* monoclinic Pt₃S₂Se₄ [C2/m, No. 12], 2D sheet, N = 2 layers: LDA calculated smallest direct gap 0.380 eV
* CoFe, (110)-oriented film, t ≈ 10 Å, outermost Fe atoms replaced with Pd: r²SCAN calculated band gap 0.0 eV
* cubic Mg₄TeSe₃ [P4̄3m, No. 215]: HSE06+D3(BJ) calculated widest gap near the Fermi level 3.071 eV, calculated gap between filled and empty levels 3.071 eV
* orthorhombic HZO(100) surface [Cmmm, No. 65], film 3.4 angstroms in thickness: GGA-PBE work function 5.9 eV
* lonsdaleite (carbon), (101̄1) face, 6.8 Å layer with hydrogen surface passivation: GGA-PBE surface energy relative to the bulk and H2 molecules -0.952 J/m²
* Ni2GaSb [Pmn21]: LDA density of states within about 0.2 eV of the Fermi level 0.320 states/eV per atom
* baddeleyite (zirconia), (001) face, film 10.4 angstroms in thickness: HSE06@PBE calculated band gap 5.4 eV; vs experiment: bulk ZrO2 (P21/c): band gap 5.3 eV
* cubic tantalum carbide, N dopant on a C site, sublattice concentration 1/16: optB88-vdW density of states within about 0.4 eV of the Fermi level 0.306 states/eV per atom
* rhombohedral CaZnO₂(112̄0) surface [R3̄m, No. 166], film 8.0 angstroms in thickness: HSE03 ionization energy 4.6 eV
* tetragonal InGaN₂ [P4̄m2, No. 115]: GGA-PBE volume 14 Å³ per atom
* trirutile cobalt tantalate(001) surface, film 9.0 angstroms in thickness: r²SCAN mean distance to the nearest neighbour 1.881 Å, distance between the film's outermost nuclei 8.357 Å, shortest distance between two atoms 1.869 Å
* TiW2 [P-3m1], (0001) surface, 8.2 Å film: GGA-PBEsol surface energy 3.9 J/m²
* HfTiN2 [P2/m], neutral Ti vacancy (site 2 of 2), 24-atom cell: r²SCAN+rVV10 density of states within about 0.4 eV of the Fermi level 0.305 states/eV per atom
* orthorhombic magnesium silicon phosphide(010) surface [Pna2₁, No. 33], film 8.1 angstroms in thickness: HSE06@PBE calculated band gap 2.3 eV; vs experiment: bulk MgSiP2 (I-42d): band gap 2.2 eV
* PtTe2 [P-3m1], (10-10) surface, 3.5 Å film: PET-OMat-S (machine-learned potential) surface energy 0.3 J/m²
* M'-yttrium tantalate(010) surface [P2/c, No. 13], film 5.4 angstroms in thickness: PET-OMat-S (machine-learned potential) surface energy 0.5 J/m²